Simulation summary

In the lab, Fe (bcc, Im-3m) shows a saturation moment per atom of 2.2 μB. Calculations on Fe (Fm-3m) with WC (remark: doubtful: differences from other cells or methods may come from unequal k-meshes, smearings or other settings) yield a total magnetic moment per atom of 0.36 μB per atom.
With PBEsol, we obtain for Sr₂FeO₄ (I4/mmm) (parallel spin configuration) a total magnetic moment per atom of 0.45 μB per atom.
With vdW-DF2, we obtain for SnV₂S₅Te (P3m1) ((0001)-plane biaxial strain: +0.5%) a total magnetic moment per atom of 0.22 μB per atom.
Calculations on BaScRhO₆ (P3̄1c) (under biaxial strain of -3% in the (0001) plane, other dimensions fixed) with HSE06 yield a total magnetic moment per atom of 0.22 μB per atom.
Calculations on Gd₂Ni₂In (P4/mbm) with PBEsol yield a total magnetic moment per atom of 2.84 μB per atom.
With PBEsol, we obtain for Pb2FeBiO6 (Fm-3m) a total magnetic moment per atom of 0.29 μB per atom.
Calculations on Co₅Pt₆ (Immm) with r2SCAN yield a total magnetic moment per atom of 1.16 μB per atom.
With HISS, we obtain for La₂YMn₄Sn₄ (Immm) (at 6 GPa) (remark: not the ground state) a total magnetic moment per atom of 1.58 μB per atom.
In the lab, unstrained VAu4 (I4/m) shows a saturation moment per atom of 0.2013 μB (pulsed-field magnetization). Calculations on VAu₄ (C2/m) ((100)-plane biaxial strain: +2%) with r2SCAN yield a total magnetic moment per atom of 0.00 μB per atom.
With rVV10, we obtain for MnIrO₄ (C2/m) a total magnetic moment per atom of 0.36 μB per atom.
Calculations on VAu₃ (Pm3̄m) (constrained to the VRh₃ lattice) with PBEsol yield a total magnetic moment per atom of 0.86 μB per atom.
Calculations on Ti₃CrCN (Amm2) with HSE06 yield a total magnetic moment per atom of 0.16 μB per atom.
With mBEEF, we obtain for Ba₂RuPbS₆ (P4/mmm) a total magnetic moment per atom of 0.31 μB per atom.
With PBEsol, we obtain for FeAg₁₂In₃ (P4/mmm) a total magnetic moment per atom of 0.18 μB per atom.
Calculations on Sr₃MnO (Pm3̄m) with r2SCAN+SOC yield a total magnetic moment per atom of 0.99 μB per atom.
With BEEF-vdW, we obtain for Fe3Si4 (C2/m) (spins ferromagnetic) a total magnetic moment per atom of 0.54 μB per atom.